Computed values

crystal  symmetry  case  method  remark  volume per atom [Å3/atom]  experimental value
WC-type MoN  P-6m2  -1% [1-100] uniaxial strain  LDA  -  9.8  unstrained MoN (P63mc): volume = 10.01 Å³/atom (diffraction)
trigonal HfZrS₂Se₂  P3m1  -  PBE+D3(BJ)  -  23.0  -
4H-Ge  P63/mmc  +1% biaxial strain in the (0001) plane  PET-OMat-S (machine-learned potential)  -  24.4  unstrained Ge (Fd-3m): volume = 22.64 Å³/atom (298 K, diffraction)
hexagonal InAlTe₃  P6₃/mmc  -  PET-OMat-S (machine-learned potential)  -  32.5  -
orthorhombic Mn₂Fe₃Co₃  Pmm2  +3.6% [100] uniaxial strain  PBEsol  doubtful  10.2  -
SnSi5C4Ge2  P3m1  -1% uniaxial strain along [1-100]  PET-OMat-S (machine-learned potential)  -  14.5  -
trigonal AgAl  P3m1  -  PET-OMat-S (machine-learned potential)  -  17.0  AgAl (R-3m): volume = 17.18 Å³/atom (diffraction)
Ti4MnAs  P4/mcc  -  PBE  -  16.1  -
monoclinic Cd₂SnGeAs₄  C2  -  r2SCAN  -  26.8  -
rhombohedral AlInO₃  R3c  -  PBE  -  10.6  -
θ-TaN  P-6m2  -2.4% biaxial strain in the (0001) plane  PBEsol  -  10.2  unstrained TaN (P-6m2): volume = 10.78 Å³/atom (diffraction)
orthorhombic SiC  Pmm2  -1.2% biaxial strain parallel to (010)  PBE  -  10.5  unstrained SiC (24-layer polytype, R3m): volume = 10.37 Å³/atom (diffraction)
rhombohedral Pb₂Zn₅S₆Se  R3m  -  LDA  -  22.2  -
hexagonal SnMgSSe  P-6m2  at p = 4 GPa  rev-vdW-DF2  -  22.3  -
cubic perovskite SrTiO₃  -  -  PBEsol  -  11.8  volume = 11.91 Å³/atom (diffraction)
La2AuCoSb4  P-4m2  -  LDA  -  24.0  -
orthorhombic Hf₂ZrAl  Pmm2  +1.6% biaxial strain parallel to (010)  PBE  -  21.4  -
orthorhombic TiSi₂O₆  C222  P2 configuration, 33% heteroatomic pairs  rigid-ion Morse (force field)  -  15.4  -
trigonal Pb₂ZnI₆  P3m1  -  rev-vdW-DF2  -  38.6  -
monoclinic Hf₂TiVN₄  P2/m  -  PBE  -  10.6  -
tetragonal PbAl₂HfO₆  P4/mmm  -  PBEsol  -  10.1  -
orthorhombic TiSiSe₂  Pmm2  -  rev-vdW-DF2  -  20.2  -
monoclinic CuInW₂O₈  C2/c  -  PET-OMat-S (machine-learned potential)  -  12.2  volume = 11.68 Å³/atom (diffraction)
tetragonal Sr₃ZrOsO₇  I4mm  -  PBEsol  -  13.8  -
hexagonal MnTe  P6₃/mmc  -1.5% biaxial strain parallel to (0001)  AM05  -  21.3  unstrained MnTe (Fm-3m): volume = 26.73 Å³/atom (diffraction)
monoclinic Ta₂Nb₄AsP₅  Cm  -2% [010] uniaxial strain  r2SCAN  -  16.0  -
monoclinic SnZnGe₂N₄  Cm  -  r2SCAN  -  13.5  -
trigonal VMoN₂  P-3m1  +2.4% biaxial strain parallel to (0001)  MACE-MPA-0 (machine-learned potential)  -  9.8  -
monoclinic ordered Sn₀.₂Si₀.₈  Cm  -1% biaxial strain parallel to (010)  PBE  -  22.7  -
1T-TaSe₂  P-3m1  -  r²SCAN+rVV10  -  22.3  TaSe2 (P63/mmc): volume = 21.67 Å³/atom (diffraction)
trigonal InGa₃Te₂Se₂  P3m1  at p = 1 GPa  PBE+D3(BJ)  -  27.5  -
tetragonal ordered In₀.₅Al₀.₅P  P-4m2  -1% [001] uniaxial strain  PBE  -  23.6  -